Computed values

r²SCAN predicts that the scandium palladium silicide Sc5Pd4Si6 in Immm has a rms displacement at 298 K (Si, a) of 0.070 Å, a rms displacement at 298 K (Si, b) of 0.068 Å and a rms displacement at 298 K (Si, c) of 0.077 Å.

r²SCAN gives proustite silver thioarsenite an energy of formation of -0.17 eV/atom. Experimentally, it has a formation enthalpy of -121.4 kJ/mol (powder, 298 K, EMF with solid electrolyte).

r2SCAN+rVV10 gives PdO2 (palladium dioxide) in R-3m a mean phonon frequency (Pd) of 267 cm-1 and a mean phonon frequency (O) of 502 cm-1.

r2SCAN + SOC gives n-type carriers in CdGaON in Pca21 (remark: The undoped crystal's own electrons and holes change the coefficient by 10 μV/K or more up to 10¹⁸ per cm³ at 900 K, and the second set's often at heavier doping and lower temperature too. Those values hang on the gap, and on giving electrons and holes the same relaxation time. r2SCAN usually makes a gap too narrow. HSE06 gives these bands a gap of 1.64 eV) a Seebeck coefficient at 600 K (doping 1e+18 per cm³) of -346 μV/K, a Seebeck coefficient at 600 K (doping 1e+19 per cm³) of -165 μV/K and a Seebeck coefficient at 600 K (doping 1e+20 per cm³) of -55 μV/K.